Within r2SCAN, rock-salt HfN (Fm-3m) is found to have a lattice parameter a of 4.511 Å. When it is measured, a = 4.525 Å.

Within r2SCAN, monoclinic Ag2 In2 S1 Se3 (C2, no. 5) is found to have a lattice parameter a of 13.15 Å, a cell length b of 6.124 Å and a c-axis lattice parameter of 6.046 Å.

monoclinic Al1 Ga4 N2 P3 (Cm, no. 8) was studied in SevenNet-l3i5 (machine-learned potential), where its volume equals 17 Å³ per atom.

Within HSE12s, Sc2HfZr3Zn6 (I4mm) is found to have a density of states within about 0.4 eV of the Fermi energy of 0.532 states/eV per atom and a ΔE_mix vs. P4/mmm ScZr2Zn3 and P4/mmm ScHf2Zn3 of -0.617 meV per atom.